Computed values

Q: What does MACE-MPA-0 (machine-learned potential) give for Ni2CuAuSn8 in P4/mmm (1 + 1 superlattice)?
A: The formation enthalpy is -0.1 eV/atom.

Task: estimate the GGA-PBEsol result for tetragonal In2AlPBi2 in I-4m2.
Answer: volume 31 Å³/atom

Q: What does HSE06 give for Ca2HfTiSb4 in P21/m (2 + 2 superlattice) (remark: doubtful: it includes the strain energy of another functional's geometry)?
A: The formation enthalpy is -0.8 eV/atom.

Task: estimate the PET-OMat-S (machine-learned potential) result for orthorhombic TiSnS4 in Imma (1:1 superlattice).
Answer: θD from elastic constants 309.8 K

Task: estimate the rSCAN result for cubic Sr2Rh in Fm-3m.
Answer: mean density of states in a window of roughly ±0.4 eV centred on EF 0.706 states/eV per atom

Task: estimate the LDA result for rutile titanium dioxide in P42/mnm.
Answer: calculated energy band gap 1.9 eV
Experiment gives it a band gap of 3.0 eV (rutile, direct).

Task: estimate the HSE06 result for Ti2AgAu in Pmm2 (3 + 3 superlattice).
Answer: formation enthalpy -0.2 eV/atom

Task: estimate the GGA-PBEsol result for tetragonal Be8CoIrAl2 in P-4m2 (1:1 superlattice).
Answer: volume 9 Å³/atom

Task: estimate the HSE06 result for tetragonal CaYSeS in P4/mmm (1:1 superlattice).
Answer: volume 23 Å³/atom

Task: estimate the LDA result for RuIrNi4Al2C in P4mm (1 + 1 superlattice).
Answer: calculated energy band gap 0.0 eV

Task: estimate the LDA result for trigonal Sc2C (discandium carbide) in P-3m1 (remark: doubtful: it includes the strain energy of another functional's geometry).
Answer: formation enthalpy -0.4 eV/atom

Q: What does mBEEF give for orthorhombic RbKO2 in Aem2 (1:1 superlattice)?
A: The formation enthalpy is -1.2 eV/atom.

Q: What does r²SCAN give for Hf2Ti2PdCu in Cmmm (1 + 1 superlattice)?
A: The volume is 17 Å³/atom.

Task: estimate the LDA result for Sc3InSe6 in R3 (remark: doubtful: it includes the strain energy of another functional's geometry).
Answer: formation enthalpy -1.4 eV/atom

Task: estimate the DD-r2SCANH result for tetragonal SrCaTi2O6 in P4/mmm (1:1 superlattice).
Answer: strong-absorption onset (α = 10 μm⁻¹) 4.379 eV, optical reflectivity at a wavelength of 589 nm 14.81 %, refractive index at a wavelength of 589 nm 2.251, Im(ñ) at 589 nm 0.000, refractive index at a wavelength of 193 nm 2.108 and Im(ñ) at 193 nm 1.673

Task: estimate the RPA@r2SCAN result for CaLaTeSe in P4/mmm (1 + 1 superlattice).
Answer: formation enthalpy -1.9 eV/atom

Task: estimate the RPA@r2SCAN result for cubic IrAl2 in Fm-3m.
Answer: formation enthalpy -0.7 eV/atom

Task: estimate the N12-SX result for Sr2MnZnO2Se2 in P3m1 (remark: doubtful: the result may have an error that comes from the set-up or the analysis).
Answer: strong-absorption onset (α = 10 μm⁻¹) 4.314 eV

Q: What does PET-MAD-S 1.6 (machine-learned potential) give for monoclinic SrCaAgMg in Pm (1:1 superlattice)?
A: The formation enthalpy is -0.1 eV/atom.

Q: What does WC give for EuFCl in P4/nmm?
A: The calculated energy band gap is 0.5 eV.

Task: estimate the r²SCAN result for tetragonal SrCaGe2O6 in P4/mmm (1:1 superlattice).
Answer: volume 11 Å³/atom

Task: estimate the SevenNet-0 (machine-learned potential) result for hexagonal Ni2B (dinickel boride) in P63/mmc.
Answer: volume 9 Å³/atom
Measurements on Ni2B (I4/mcm) find a volume of 8.82 Å³/atom (diffraction).

Task: estimate the MS-B86bl result for cubic CdHfPd2 in Fm-3m.
Answer: mean density of states in a window of roughly ±0.4 eV centred on EF 0.552 states/eV per atom

Q: What does r²SCAN give for tetragonal MoWCo8Pt2 in P-4m2 (1:1 superlattice) (remark: doubtful)?
A: The crystal density is 12.93 g/cc, the mean distance to the closest neighbouring atom is 2.473 Å, the unit-cell edge length a is 4.703 Å, the c is 6.630 Å, the avg. distance from Mo to its 16 NNs is 2.787 Å and the avg. distance from W to its 16 NNs is 2.782 Å.